First-principles data

[DFT-LDA] CrOBr in Pmmn: V/N = 16.5 Å³ per atom [experiment: volume = 17.40 Å³/atom (diffraction)]